Simulation summary

rocksalt KBr (Fm-3m) by DFT-PBEsol -> theoretical E_gap 4.36 eV [expt.: optical gap 6.7 eV (lowest absorption peak)]
Ga4P3As (P-4m2) by GW (G0W0 from PBEsol) -> theoretical E_gap 1.86 eV [expt.: GaP0.75As0.25 (alloy, F-43m): band gap 2.12 eV (300 K, indirect, single-crystal epitaxial film, optical measurement)]
rocksalt YS (Fm-3m), -1.6% biaxial strain in the (001) plane by DFT-PBEsol -> theoretical E_gap 0.00 eV [expt.: unstrained YS (Fm-3m): band gap 0 eV (a metal, no gap)]
Al3NiPtCo (P4mm), on the lattice of IrPtNiAl3 by DFT-PBEsol -> theoretical E_gap 0.00 eV
CdAs2O6 (P-31m), at 3 GPa by DFT-HSE06 -> theoretical E_gap 3.91 eV
marcasite-type FeSe2 (Pnnm) by DFT-PBEsol -> theoretical E_gap 0.31 eV [expt.: band gap 0.9 eV]
tetragonal TiPbO3 (P4mm) by DFT-HSE06 -> theoretical E_gap 2.93 eV
TiBaF6 (R-3m) by GW (G0W0 from PBE) -> theoretical E_gap 8.13 eV
CdF2 (P42/mnm) by DFT-HSE06 -> theoretical E_gap 4.97 eV [expt.: CdF2 (Fm-3m): band gap 8.0 eV (approximate)]
cubic ZnTe, -3.6% biaxial strain in the (001) plane, other dimensions held by DFT-HSE06 -> theoretical E_gap 2.58 eV [expt.: unstrained ZnTe (F-43m): band gap 2.26 eV]
MgTe (Cmc21) by vdW-DF-C09 -> theoretical E_gap 2.62 eV [expt.: MgTe (phase not stated): band gap 3.49 eV]
rocksalt NbC (Fm-3m), +2.4% uniaxial strain along [110], other dimensions held by DFT-PBE -> theoretical E_gap 0.00 eV [expt.: unstrained NbC (Fm-3m): band gap 0 eV (a metal, no gap)]
zinc-blende AlAs (F-43m), -1.2% uniaxial strain along [110] by GW (G0W0 from PBEsol) -> theoretical E_gap 1.88 eV [expt.: unstrained AlAs (F-43m): band gap 2.17 eV (indirect, approximate)]
hexagonal La2O2S, +3% biaxial strain in the (0001) plane by PW91 -> theoretical E_gap 3.13 eV
antifluorite Na2Se (Fm-3m), +2% biaxial strain in the (110) plane by DFT-r2SCAN -> theoretical E_gap 2.52 eV
Al2CdO4 (Fd-3m), on the lattice of ZnAl2O4 by DFT-PBEsol -> theoretical E_gap 3.25 eV